MoO₃ (space group No. 26) was studied in r2SCAN, where its volume equals 13.7 Å3/atom. As measured, MoO3 (Pnma) has a volume of 12.69 Å³/atom (diffraction).

Be₃CuGaO₅ (space group No. 156) was studied in HSE06, where its calculated smallest direct gap equals 3.67 eV.

F₃Nb₂O₃ (space group No. 15) was studied in r2SCAN+rVV10, where its crystal density equals 3.89 g/cm^3, its energy relative to competing phases equals -5 meV atom⁻¹, its cohesive energy (E_coh) equals 6.24 eV/atom and its total DOS at the Fermi energy equals 0.35 per eV per atom.

ordered Mg₀.₇₅Cd₀.₂₅Sb₂ (space group No. 21) was studied in r2SCAN+rVV10, where its cohesive energy (E_coh) equals 2.61 eV/atom.

BrNO₃ (space group No. 11) was studied in rev-vdW-DF2, where its crystal density equals 2.61 g/cm^3 and its energy relative to competing phases equals 69 meV atom⁻¹.

Au₇Ge₂Ru₆Si₃ (space group No. 123) was studied in r2SCAN, where its E_f equals -0.23 eV/atom.

NiO₈Pd₃ (space group No. 212) was studied in r2SCAN, where its volume equals 12.3 Å3/atom.

Within PBEsol, Ru₄Sn₆Te₆Th (space group No. 148) is found to have a crystal density of 8.46 g/cm^3, an energy relative to competing phases of 296 meV atom⁻¹ and a total DOS at the Fermi energy of 0.44 per eV per atom.

O₃PdSr (space group No. 62) (start: r²SCAN, carriers: electrons) was studied in G₀W₀@r2SCAN, where its electron effective mass m* from single-shot GW along the axis of smallest mass equals 1.15 mₑ and its largest principal electron effective mass (G₀W₀) equals 1.70 mₑ.

Within phonons alone in r2SCAN, at 300 K, SrCu2Al (space group P63/mmc) (spin-orbit: if heavy) is found to have a phonon-limited electrical resistivity at room temperature (r2SCAN, including any spin-orbit correction) of 10.36 μΩ·cm and a conduction-electron mean free path at room temperature calculated with r2SCAN plus any correction for spin-orbit interaction of 12.1 nm.

Within r2SCAN, BTa (space group No. 141) is found to have a volume of 11.2 Å3/atom. Measurements on BTa (Cmcm) find a volume of 11.21 Å³/atom (diffraction).

Within r2SCAN, a CaGeO₃(101̄1) slab (space group No. 148) is found to have an E_surf of 0.95 J/m^2.

LiGa3SnP4 (space group P3m1) (temperature: 300) was studied in r2SCAN+rVV10, where its κL,c(300 K) from DFT (r2SCAN) + phonon BTE equals 4.97 W/mK.

Within r2SCAN, Sc4Os6AlSi (space group P-3m1) is found to have a crystal density of 11.70 g/cm^3, an energy relative to competing phases of 72 meV atom⁻¹, a cohesive energy (E_coh) of 6.61 eV/atom and a total DOS at the Fermi energy of 0.90 per eV per atom.

defect chalcopyrite Al₂Te₄Zn was studied in HSE06, where its volume equals 31.1 Å3/atom.

Ti3O4 (space group Cmc21) was studied in harmonic phonons (r2SCAN+U, with PBEsol+U's Born charges), where its lowest ω_opt(Γ) (r2SCAN+U, < 0 if imaginary) equals 89 cm-1, its highest zone-centre mode frequency from r²SCAN+U, neglecting LO–TO splitting equals 628 cm-1, its lowest phonon frequency at cell-doubling wave vectors (r2SCAN+U, negative if imaginary) equals 58 cm-1, its largest imaginary phonon frequency (r2SCAN+U, reported as negative, 0 if none) equals 0 cm-1, its upper limit of the r²SCAN+U phonon spectrum equals 692 cm-1 and its r²SCAN+U mean phonon frequency ⟨ω⟩ equals 351 cm-1.

Within r2SCAN, AlGaMgO₄ (space group No. 74) is found to have a volume of 9.6 Å3/atom.

chalcopyrite As₂BeSi (temperature: 300) was studied in r2SCAN+rVV10, where its κL,c(300 K) from DFT (r2SCAN) + phonon BTE equals 129.42 W/mK.

Cl₂N₆Zr₇ (space group No. 164) (spin-orbit: if heavy) was studied in r2SCAN, where its phonon-limited resistivity along the most conductive direction at room temperature equals 55.06 μΩ·cm, its ratio of the resistivity along the least conductive direction to that along the most conductive equals 47.30, its r2SCAN Ziman electron-phonon resistivity at 77 K, SOC-corrected where applicable equals 11.33 μΩ·cm, its temperature coefficient of the phonon-limited resistivity at room temperature (r2SCAN, with any spin-orbit correction) equals 0.392 % per K, its τ_Drude (300 K, r2SCAN, SOC-corrected where applicable) equals 3.4 fs and its r2SCAN plasma energy including any spin-orbit correction equals 4.20 eV.

BiInS2 (space group C2/m) was studied in r2SCAN+rVV10, where its E_f equals -0.57 eV/atom.

Na₁₆PtSn₄Te₁₂ (space group No. 197) was studied in HSE06, where its calculated smallest direct gap equals 1.24 eV and its crystal density equals 4.17 g/cm^3.

Within r2SCAN, HgMg₂Se₃ (space group No. 156) is found to have a volume of 27.4 Å3/atom.

Mg2HfZr3N6 (space group C2) was studied in PBEsol, where its E_f equals -1.65 eV/atom.

Within r2SCAN, As₁₀Ru₄Sb₂Th (space group No. 12) is found to have an E_f of -0.49 eV/atom.